{"formula": "SnTe", "sg": "Fm-3m", "case": "on the lattice of GeTe", "xc": "DFT (r2SCAN)", "remark": "doubtful", "density of states within about 0.2 eV of the Fermi level [states/eV per atom]": 0.086}
{"formula": "monoclinic Hf2SnPtS8", "sg": "P2/m, no. 10", "case": "-2.4% uniaxial deformation along [100], cell otherwise fixed", "xc": "revPBE", "electron effective mass [electron masses]": 0.46}
{"formula": "hexagonal In2GaAlO6", "sg": "P-6m2, no. 187", "case": "uniaxially strained by +1.5% along [0001]", "xc": "DFT (PBEsol)", "mean transverse strain [%]": -0.434}
{"formula": "monoclinic HfCO4", "sg": "Cc, no. 9", "xc": "DFT (PBE)", "calculated smallest direct gap [eV]": 4.463}
{"formula": "rhombohedral NiPt", "sg": "R-3m, no. 166", "case": "under +3% shear between [0001] and [11-20]", "measured": "unstrained NiPt (disordered, Fm-3m): saturation moment per atom 0.25 μB (disordered, vibrating sample magnetometer)", "xc": "DFT (PBE)", "magnetic moment [μB per atom]": 0.50}
{"formula": "monoclinic SnSi3C2Ge2", "sg": "Cm, no. 8", "xc": "DFT (PBE)", "density of states within about 0.2 eV of the Fermi level [states/eV per atom]": 0.087}
{"formula": "WSe2", "case": "isolated sheet", "xc": "optB88-vdW", "lowest optical phonon at the zone centre (negative if imaginary) [cm⁻¹]": 165.6}
{"formula": "orthorhombic InGa2P3", "sg": "Imm2, no. 44", "xc": "DFT (PBE)", "hole mass (harmonic mean over directions) [m_e]": 0.178}
{"formula": "cubic PtAg3", "sg": "Pm-3m, no. 221", "xc": "EAM (force field)", "volume [Å³ per atom]": 15.9}
{"formula": "rhombohedral Ba3DyCrS6", "sg": "R-3c, no. 167", "xc": "DFT (PBE)", "remark": "4f levels left out", "calculated gap between filled and empty bands at the mesh's k-points, which can be wider than the band gap (0 if under 0.1 eV) [eV]": 1.71}
{"formula": "defect chalcopyrite HgGa2S4", "measured": "band gap 2.84 eV (300 K, same data interpreted as direct gap, unpolarized, optical measurements)", "xc": "GW (G0W0@PBE)", "calculated band gap [eV]": 2.63}
{"formula": "orthorhombic CsCu2Br3", "sg": "Cmcm, no. 63", "case": "uniaxially strained by -1% along [010]", "xc": "PBE+D3(BJ)", "electron effective mass [electron masses]": 0.32}
{"formula": "LaRu3Si2", "sg": "P6/mmm", "case": "+4.5% biaxial strain in the (0001) plane, other dimensions held", "xc": "DFT (PBEsol)", "mean distance to the nearest neighbour [Å]": 2.621, "shortest distance from Ru to its first shell of neighbours [Å]": 2.468, "longest distance from Ru to its first shell of neighbours [Å]": 2.468}
{"formula": "CdSe", "sg": "P63/mmc", "xc": "DFT (PBEsol)", "elastic constant C44 [GPa]": 7.05}
{"formula": "gamma′-Fe3PdN", "case": "ε_biax = +3% in the (001) plane", "xc": "DFT (PBEsol)", "density of states within about 0.2 eV of the Fermi level [states/eV per atom]": 0.888, "spin polarisation near the Fermi level [%]": -62.01, "largest spin moment on one atom [μB]": 2.652, "mean in-plane stress, positive in tension [GPa]": 10.22}
{"formula": "trigonal SnSSe", "sg": "P-3m1, no. 164", "measured": "a = 3.708 Å (hexagonal, single crystal, first of two samples)", "xc": "rev-vdW-DF2", "density [g/cm³]": 5.163, "mean distance to the nearest neighbour [Å]": 2.654, "lattice constant a [Å]": 3.774, "mean distance from the Sn site to its 6 nearest neighbours [Å]": 2.670}
{"formula": "tetragonal ordered Si0.5Ge0.25Sn0.25", "sg": "P-4m2, no. 115", "case": "ε_biax = -2% in the (001) plane", "xc": "DFT (PBEsol)", "strain normal to the (001) plane [%]": 1.634}
{"formula": "monoclinic ordered Ga0.75Al0.25N", "sg": "Pm, no. 6", "case": "-3% (001) biaxial strain, out-of-plane dimension fixed", "measured": "Ga0.75Al0.25N (alloy, P63mc): band gap 3.95 eV (film, 106 nm, 300 K, spectroscopic ellipsometry)", "xc": "PBE0@PBE", "calculated smallest direct gap [eV]": 4.593}
{"formula": "Na3HF2", "sg": "C2/m", "case": "-0.8% uniaxial strain along [100]", "xc": "PET-OMAD-S (machine-learned potential)", "volume [Å³ per atom]": 12.8}
{"formula": "orthorhombic Al4P2AsSb", "sg": "Pmm2, no. 25", "case": "3 GPa", "xc": "GFN1-xTB (tight binding)", "volume [Å³ per atom]": 21.3}
{"formula": "Ga3NPAs", "sg": "Cm", "xc": "DFT (PBE)", "remark": "doubtful: it includes the strain energy of another functional's geometry", "formation energy [eV per atom]": -0.22}
{"formula": "SiGe", "sg": "Pmma", "xc": "Tersoff (force field)", "energy relative to the I212121 order [meV/atom]": 0.572}
{"formula": "diopside (CaMgSi2O6)", "sg": "C2/c", "case": "-2% biaxial strain in the (001) plane", "xc": "DFT (PBEsol)", "energy relative to the unstrained cell [meV/atom]": 7.196, "mean in-plane stress, positive in tension [GPa]": -5.108}
{"formula": "monoclinic AgCu4NiSn2", "sg": "Pm, no. 6", "xc": "MACE-MPA-0 (machine-learned potential)", "remark": "without LO-TO splitting", "highest zone-center phonon [cm⁻¹]": 188}
{"formula": "zinc-blende CdTe", "sg": "F-43m", "measured": "band gap 1.47 eV (zinc blende, 298 K)", "xc": "PBE0", "calculated smallest direct gap [eV]": 1.737}
{"formula": "perovskite KZnF3", "sg": "Pm-3m, no. 221", "measured": "bulk modulus 79.97 GPa (perovskite, 295 K, adiabatic, ultrasonic pulse)", "xc": "WC", "bulk modulus [GPa]": 79}
{"formula": "rhombohedral In3Al2NP4", "sg": "R3m, no. 160", "xc": "GFN1-xTB (tight binding)", "remark": "without LO-TO splitting", "highest zone-center phonon [cm⁻¹]": 514}
{"formula": "rhombohedral Cs4CdNi3F12", "sg": "R-3m, no. 166", "case": "ε_biax = +3.6% in the (0001) plane", "xc": "DFT (r2SCAN)", "strain normal to the (0001) plane [%]": -2.487}
{"formula": "Pt5NiGe3Si", "sg": "Amm2", "case": "-3% uniaxial strain along [100]", "xc": "DFT (PBEsol)", "longest distance from Ge to its first shell of neighbours [Å]": 2.649, "mean transverse strain [%]": 1.405}
{"formula": "rhombohedral Li16Ta2As8O", "sg": "R-3, no. 148", "xc": "WC", "electron effective mass [electron masses]": 0.47}
{"formula": "monoclinic SiO2", "sg": "Cc, no. 9", "case": "2 GPa", "xc": "DFT (PBEsol)", "remark": "doubtful", "hole mass (harmonic mean over directions) [m_e]": 2.696}
{"formula": "ZnSe", "case": "uniaxially strained by +2.4% along [110]", "measured": "unstrained ZnSe (F-43m): volume 22.76 Å³/atom (diffraction)", "xc": "Stillinger-Weber (force field)", "volume [Å³ per atom]": 23.0}